Calculated properties

HfGa2-type TiAl2, (001) face, 6.0 Å slab; GGA-PBE; work function: 4.4 eV
rhombohedral Cd2PI in #160, (11-20) face, 8.7 Å slab; GGA-PBEsol; mean distance to the nearest neighbour: 2.558 Å; distance between the film's outermost nuclei: 7.279 Å; shortest distance between two atoms: 2.422 Å
Sc2InN3 in C2/m; GGA-PBEsol; volume: 12 Å³ per atom
Al13Ge2P12As3 in P1, far pair; GGA-PBE (remark: doubtful: the reference from which the result counts may be unsound); interaction energy of the pair (negative for attraction): -0.044 eV
monoclinic Ge2Si5 in #8, neutral Ge-on-Si antisite defect (Ge_Si) (site 2 of 10), 42-atom host supercell, Ge-rich regime; r²SCAN (remark: doubtful: it includes the strain energy of another functional's geometry); formation energy: 0.0 eV
GaSe (gallium selenide), neutral Ga vacancy (V_Ga) in a sheet, 36-atom simulation cell, biaxially strained in-plane by +2%; GGA-PBEsol; height between the outermost atoms: 4.754 Å; mean outward shift of the defect site's first shell of neighbours: -0.619 Å; largest shift of a host atom: 1.187 Å
Hf3ZrSn4Te16 (hafnium zirconium tin telluride), atomically thin sheet; DFT-LDA; density of states within about 0.4 eV of the Fermi level: 0.407 states/eV per atom; energy of mixing from ZrSnTe4 and HfSnTe4 as such sheets: -0.066 meV/atom
trigonal Mg2ZnO3 (magnesium zinc oxide) in #164, biaxial ε_∥ = +3% in (0001) ∥ {111}_cubic; GGA-PBEsol; lattice constant a: 3.086 Å; lattice constant c: 7.192 Å
tetragonal Mg3PbO4 (magnesium lead oxide) in #107; PBE+D3(BJ); mean electronic relative permittivity: 3.892; long-wavelength refractive index (mean over directions): 1.973; birefringence (extraordinary less ordinary index): 0.030
HfO2 in P42/nmc, (100) surface, 8.9 Å film; revPBE; electron affinity: 1.7 eV [experimental value: HfO2 (phase not stated): electron affinity = 2.5 eV]
orthorhombic CoAgSn2 intermetallic in #31; GGA-PBEsol; density of states within about 0.2 eV of the Fermi level: 0.429 states/eV per atom
orthorhombic RhWO2S2 in #65; GGA-PBE; density of states within about 0.2 eV of the Fermi level: 0.519 states/eV per atom
rhombohedral SnSiGe2 in #160, (11-20) face, hydrogen-terminated film, 4.1 Å thick; GGA-PBEsol; distance between the film's outermost nuclei other than H: 2.134 Å; shortest distance between two atoms other than H: 2.382 Å
rhombohedral graphite (C), atomically thin sheet, 2 ML; rev-vdW-DF2; mean distance to the nearest neighbour: 1.423 Å; height between the outermost atoms: 3.341 Å; mean spacing of the layers: 3.341 Å
trigonal TaSiC2 in #156; GGA-PBEsol; density of states within about 0.2 eV of the Fermi level: 0.280 states/eV per atom; shear modulus (Hill average): 91.52 GPa; Young's modulus (Hill average): 240.4 GPa; elastic constant C11: 379.9 GPa; elastic constant C12: 112.4 GPa; elastic constant C13: 135.4 GPa
orthorhombic V2O5 in #59, atomically thin sheet, 2 ML; r2SCAN+D3(BJ); calculated smallest direct gap: 2.464 eV [experimental value: bulk V2O5 (Pmmn): smallest direct gap = 2.3 eV (powder, diffuse reflectance)]